First-principles data

Q: What does PET-OMAD-S+D3(BJ) (machine-learned potential) give for Bi₂Se₂Te in Cm?
A: The mean atomic volume is 28.1 Å³/atom.
In experiments on Bi2Se2Te (R-3m), the volume is 29.43 Å³/atom (diffraction).

Task: estimate the hybrid DFT (HSE06) result for KCuGaBO₄ in I4̄.
Answer: mean atomic volume 10.9 Å³/atom

Q: What does HISS give for InGa₂BP₄ in R3m ((0001) in-plane biaxial strain of +0.5%)?
A: The mean atomic volume is 19.2 Å³/atom.

Q: What does r2SCAN-L give for V2Al in Cmcm (at 9 GPa)?
A: The mean atomic volume is 13.2 Å³/atom.

Task: estimate the Stillinger-Weber (force field) result for Zn₆S₂Se₃Te in P3m1.
Answer: mean atomic volume 23.0 Å³/atom

Task: estimate the PET-OMat-S+D3(BJ) (machine-learned potential) result for B2 CaTe (at 1.5 gigapascals).
Answer: mean atomic volume 27.8 Å³/atom
In experiments on CaTe (Fm-3m) at ambient pressure, the volume is 31.93 Å³/atom (diffraction).

Task: estimate the DFT (r2SCAN) result for Sr₆Bi₃I₂Br in C2/m.
Answer: mean atomic volume 40.3 Å³/atom

Q: What does DFT (r2SCAN) give for NaIn3As2Te2 in P-4m2?
A: The mean atomic volume is 33.1 Å³/atom.

Task: estimate the TM result for delta-Pd₂Al₃ (at 4.5 gigapascals).
Answer: mean atomic volume 15.3 Å³/atom

Q: What does hybrid DFT (HSE06) give for BaCu₂ in P6/mmm?
A: The mean atomic volume is 25.8 Å³/atom.

Task: estimate the DFT (LDA) result for HgZnSSe in R3m (-0.5% biaxial strain in the (0001) plane).
Answer: mean atomic volume 23.1 Å³/atom

Q: What does DFT (r2SCAN) give for Co₂NiGe₃ in C2/m (remark: doubtful: it relaxed to a cell whose proportions differ from the given one's by over 8%)?
A: The mean atomic volume is 13.1 Å³/atom.

Q: What does PET-MAD-S 1.6 (machine-learned potential) give for CdPbF6 in R-3?
A: The mean atomic volume is 15.8 Å³/atom.

Task: estimate the DFT-PBEsol result for Co₃NiGeSi₃ in R3.
Answer: mean atomic volume 11.0 Å³/atom

Q: What does DFT (LDA) give for CuAl₇ in Cmmm?
A: The mean atomic volume is 15.1 Å³/atom.

Task: estimate the PET-OMat-S (machine-learned potential) result for spinel CdGa2O4 in Fd-3m.
Answer: mean atomic volume 12.0 Å³/atom

Q: What does HSE12s give for RhCuAl2 in P63mc?
A: The mean atomic volume is 14.3 Å³/atom.

Q: What does DFT (LDA) give for SnSiAs₂ in I4̄2d?
A: The mean atomic volume is 22.7 Å³/atom.

Q: What does DFT (LDA) give for HfZr₃CN₃ in Pm3̄m?
A: The mean atomic volume is 11.6 Å³/atom.

Q: What does SevenNet-l3i5 (machine-learned potential) give for Hf₃Ge₃N₈ in R3̄m?
A: The mean atomic volume is 11.9 Å³/atom.

Task: estimate the DFT (r2SCAN) result for InGaAlVAs₄ in Pm (+1.6% uniaxial strain parallel to [100]).
Answer: mean atomic volume 24.5 Å³/atom

Task: estimate the DFT-PBEsol result for HfZrWC₂ in R3m.
Answer: mean atomic volume 13.4 Å³/atom

Task: estimate the DFT (LDA) result for KCo₂P₂ in I4/mmm.
Answer: mean atomic volume 16.4 Å³/atom

Q: What does DFT (r2SCAN) give for Ca₃Ga₂Sb₄ in C2/c?
A: The mean atomic volume is 29.8 Å³/atom.

Task: estimate the DFT (r2SCAN) result for TaNb2AsP2 in Imm2.
Answer: mean atomic volume 16.4 Å³/atom

Task: estimate the DFT (r2SCAN) result for Zn₂SSe in P3m1 ((0001) in-plane biaxial strain of +1%).
Answer: mean atomic volume 21.4 Å³/atom

Task: estimate the OFR2 result for La₂ScInO in P4/mmm.
Answer: mean atomic volume 23.1 Å³/atom

Task: estimate the DFT-PBEsol result for Nb₂V₃Ni in R3̄m.
Answer: mean atomic volume 14.2 Å³/atom

Task: estimate the r2SCAN+D3(BJ) result for CuGa₃P₂S₂ in P4̄m2.
Answer: mean atomic volume 19.4 Å³/atom

Task: estimate the r2SCAN+SOC result for Fr4ClBr3 in Pm-3m.
Answer: mean atomic volume 50.5 Å³/atom

Task: estimate the PET-OMAD-S (machine-learned potential) result for TiSe in P6₃/mmc.
Answer: mean atomic volume 16.5 Å³/atom
Measurements on it find a volume of 17.06 Å³/atom (diffraction).

Q: What does PET-OMat-S (machine-learned potential) give for HfRuIrAl in F4̄3m?
A: The mean atomic volume is 15.5 Å³/atom.